First-principles data

Within r²SCAN+D3(BJ), C28H20N2O4 [C2/c, monoclinic] (1.5 GPa) (remark: doubtful: two programs disagree under rVV10) is found to have a cell length b of 5.180 angstrom and a relative volume change of -7.252 %. Experiment gives C28H20N2O4 (C2/c) a = 23.385, b = 5.364, c = 17.487 Å (single crystal, 123 K, single-crystal X-ray diffraction, on the paper's own axes). Pu [Fddd] (+1.2% biaxial strain in the (010) plane) was studied in r2SCAN meta-GGA, where its cell length b equals 5.513 angstrom, its mass density equals 23.15 g cm⁻³, its average distance from each atom to its closest neighbor equals 2.398 angstrom, its min. Pu–1NN distance equals 2.398 angstrom, its longest Pu bond length in the first coordination shell equals 2.398 angstrom and its strain perpendicular to the (010) plane equals -1.120 %. As measured, unstrained Pu (γ, face-centered orthorhombic, Fddd) has a density of 17.14 g/cm³. Within r2SCAN meta-GGA, AgCu2O4 [Imma, orthorhombic] ((010) biaxial strain, ε = -0.5%) is found to have a cell length b of 10.14 angstrom, a unit-cell parameter c of 5.827 angstrom, a mass density of 5.639 g cm⁻³, an average distance from each atom to its closest neighbor of 1.880 angstrom, a min. Cu–1NN distance of 1.854 angstrom and a longest Cu bond length in the first coordination shell of 1.859 angstrom. Within r²SCAN+D3(BJ), C3H6N10O3 [P1, triclinic] (2 GPa) is found to have a cell length b of 6.816 angstrom, a unit-cell parameter c of 7.404 angstrom, a mass density of 2.042 g cm⁻³, an average distance from each atom to its closest neighbor of 1.188 angstrom, a min. O–1NN distance of 0.996 angstrom and a relative volume change of -7.725 %. Measurements on C3H6N10O3 (P1) find a = 3.994, b = 6.999, c = 7.979 Å (single crystal, 296 K, single-crystal XRD, on the paper's own axes). Within r2SCAN meta-GGA, Co2PdSiO4 [Fmm2] (+3% biaxial strain in the (001) plane) (remark: doubtful) is found to have a cell length b of 6.837 angstrom and a strain perpendicular to the (001) plane of -4.543 %. Within r²SCAN+rVV10, AlB5N3As3 [Amm2] is found to have a cell length b of 2.850 angstrom, a unit-cell parameter c of 16.70 angstrom, a mass density of 3.563 g cm⁻³ and an average distance from each atom to its closest neighbor of 1.652 angstrom. Ag2AsOF5 [Imm2, orthorhombic] was studied in HSE06 hybrid DFT, where its cell length b equals 7.846 angstrom, its mass density equals 4.133 g cm⁻³ and its average distance from each atom to its closest neighbor equals 1.856 angstrom. C4H8N3O4As [P1, triclinic] (0.5 GPa) was studied in r²SCAN+D3(BJ) (remark: doubtful), where its cell length b equals 6.285 angstrom. Within r²SCAN+D3(BJ), CuO2F [C2221, orthorhombic] is found to have a cell length b of 6.283 angstrom, a unit-cell parameter c of 4.583 angstrom, a mass density of 4.644 g cm⁻³, an average distance from each atom to its closest neighbor of 1.598 angstrom, a min. F–1NN distance of 1.901 angstrom and a longest F bond length in the first coordination shell of 1.901 angstrom. Within r²SCAN+D3(BJ), C6H2F4O2 [P21/c, monoclinic] (remark: doubtful) is found to have a cell length b of 4.713 angstrom, a unit-cell parameter c of 9.973 angstrom, a min. F–1NN distance of 1.338 angstrom and a longest F bond length in the first coordination shell of 1.340 angstrom. Within HSE06+D3, CH4N2O [Pnma, orthorhombic] (6 GPa) (remark: doubtful: two programs disagree under rVV10) is found to have a cell length b of 7.102 angstrom and a relative volume change of -19.55 %. Within r²SCAN+D3(BJ), C6H8N2 [P21/c, monoclinic] is found to have a cell length b of 4.882 angstrom, a unit-cell parameter c of 10.63 angstrom, a mass density of 1.316 g cm⁻³, an average distance from each atom to its closest neighbor of 1.150 angstrom, a lattice angle β of the conventional cell of 105.9 ° and a min. N–1NN distance of 1.331 angstrom.